First-principles data

With rev-vdW-DF2, we obtain for θ-TaN [P-6m2, #187] (+6.75% shear strain between [1-100] and [11-20]) an electronic density of states near the Fermi level (within about 0.2 eV) of 0.034 states/eV per atom, a strain energy of 36.16 meV/atom and a τ of 16.14 GPa.

With optB88-vdW, we obtain for V3Al intermetallic [P4/mmm, #123] an electronic density of states near the Fermi level (within about 0.2 eV) of 0.757 states/eV per atom and an average electron speed at the Fermi level of 2.702 10⁵ m/s.

With r2SCAN meta-GGA, we obtain for NbSnPtSe6 [R3] (on the lattice of NbSnPtS6) an electronic density of states near the Fermi level (within about 0.2 eV) of 0.467 states/eV per atom.

With vdW-DF-cx, we obtain for HfNbPtS6 [P3m1] (-1.5% biaxial strain in the (0001) plane) an electronic density of states near the Fermi level (within about 0.2 eV) of 0.263 states/eV per atom.

With PBEsol+SOC, we obtain for bcc Fe [Im-3m] (+3% biaxial strain in the (110) plane, other dimensions held) an electronic density of states near the Fermi level (within about 0.2 eV) of 0.963 states/eV per atom, a maximum site-projected spin moment of 2.210 μ_B and a magnitude of the largest atomic orbital magnetic moment of 0.049 μ_B. When unstrained Fe (Im-3m) is measured, the ordered moment is 2.2 μB (for Fe, neutron scattering).

Calculations on Mo2Co intermetallic [I4/mcm, #140] with rMS-RPBEl yield an electronic density of states near the Fermi level (within about 0.2 eV) of 1.021 states/eV per atom.

With r2SCAN meta-GGA, we obtain for Gd2NiZn3 [Pmm2] an electronic density of states near the Fermi level (within about 0.2 eV) of 0.685 states/eV per atom, a spin polarization near the Fermi level of 12.71 % and a maximum site-projected spin moment of 6.916 μ_B.

Calculations on NbNi3 intermetallic [Pmmn, #59] (-3% uniaxial strain along [100]) with GGA-PBEsol yield an electronic density of states near the Fermi level (within about 0.2 eV) of 0.643 states/eV per atom, a strain energy of 10.82 meV/atom and a uniaxial stress (tension positive) of -9.568 GPa.

Calculations on FeCu2Al4 intermetallic [R-3m, #166] with OFR2 yield an electronic density of states near the Fermi level (within about 0.2 eV) of 0.348 states/eV per atom.

With SOGGA, we obtain for the zinc indium nitride Zn7InN2 [P4/mmm, #123] (remark: doubtful) an electronic density of states near the Fermi level (within about 0.2 eV) of 0.307 states/eV per atom.

With BLYP, we obtain for La2CuIrAs2O2 [P-4m2, #115] (-4.5% biaxial strain in the (001) plane) an electronic density of states near the Fermi level (within about 0.2 eV) of 0.515 states/eV per atom.

With TASK, we obtain for the gallium telluride Ga2Te3 [Fmm2, #42] an electronic density of states near the Fermi level (within about 0.2 eV) of 0.375 states/eV per atom.

With HISS+SOC, we obtain for blue gold (AuIn2) (+3% biaxial strain in the (110) plane) an electronic density of states near the Fermi level (within about 0.2 eV) of 0.295 states/eV per atom, an average electron speed at the Fermi level of 12.79 10⁵ m/s, a strain energy of 9.195 meV/atom and a mean in-plane stress (negative in compression) of 2.487 GPa.

With GGA-PBEsol, we obtain for Pt2Fe5Pd intermetallic [Imm2, #44] an electronic density of states near the Fermi level (within about 0.2 eV) of 1.016 states/eV per atom, a spin polarization near the Fermi level of -65.85 % and a maximum site-projected spin moment of 2.792 μ_B.

Calculations on the calcium iron nitride Ca2Fe2N3 [C2/m, #12] with DFT-LDA yield an electronic density of states near the Fermi level (within about 0.2 eV) of 0.599 states/eV per atom.

Calculations on CrCd3 intermetallic [Pm-3m, #221] with LAK (remark: not the ground state) yield an electronic density of states near the Fermi level (within about 0.2 eV) of 0.427 states/eV per atom, an average electron speed at the Fermi level of 9.564 10⁵ m/s, a spin polarization near the Fermi level of -2.63 % and a maximum site-projected spin moment of 4.014 μ_B.

With r2SCAN meta-GGA, we obtain for LiMgNiPb intermetallic [F-43m, #216] an electronic density of states near the Fermi level (within about 0.2 eV) of 0.328 states/eV per atom, an average electron speed at the Fermi level of 7.951 10⁵ m/s, a shear modulus (VRH average) of 40.03 GPa, an E_VRH of 100.7 GPa, an elastic constant C11 of 98.52 GPa and an elastic constant C12 of 54.50 GPa.

With optB88-vdW, we obtain for Ru4CoAu4 intermetallic [I4/mmm, #139] (-2.4% biaxial strain in the (100) plane) an electronic density of states near the Fermi level (within about 0.2 eV) of 1.200 states/eV per atom, a spin polarization near the Fermi level of -23.91 % and a maximum site-projected spin moment of 1.770 μ_B.

With r2SCAN meta-GGA, we obtain for Ti2Ni4ZnAl intermetallic [P-3m1, #164] (-3.6% uniaxial strain along [1-100], other dimensions held) an electronic density of states near the Fermi level (within about 0.2 eV) of 0.720 states/eV per atom, a strain energy of 14.96 meV/atom and a uniaxial stress (tension positive) of -10.66 GPa.

Calculations on Pd3Co2In2 intermetallic [C2/m, #12] (+3% biaxial strain in the (100) plane) with MVS (remark: doubtful: the average over energy may be far from the value at the Fermi level itself, and can even change the other way) yield an electronic density of states near the Fermi level (within about 0.2 eV) of 0.730 states/eV per atom.

With vdW-DF-cx, we obtain for the barium strontium gold oxide Ba3SrAu2O [C2/m, #12] (+0.5% uniaxial strain along [010]) an electronic density of states near the Fermi level (within about 0.2 eV) of 0.746 states/eV per atom.

Calculations on rutile NbO2 with r2SCAN meta-GGA yield an electronic density of states near the Fermi level (within about 0.2 eV) of 0.476 states/eV per atom.

Calculations on BiSbS3 [C2/m, #12] with HSE06 hybrid DFT yield an electronic density of states near the Fermi level (within about 0.2 eV) of 0.123 states/eV per atom.

With GGA-PBEsol, we obtain for Fe2CoPd [Cmmm] (+1.5% biaxial strain in the (001) plane, other dimensions held) an electronic density of states near the Fermi level (within about 0.2 eV) of 0.742 states/eV per atom, a spin polarization near the Fermi level of -59.41 %, a maximum site-projected spin moment of 2.840 μ_B, a strain energy of 7.126 meV/atom and a mean in-plane stress (negative in compression) of 6.343 GPa.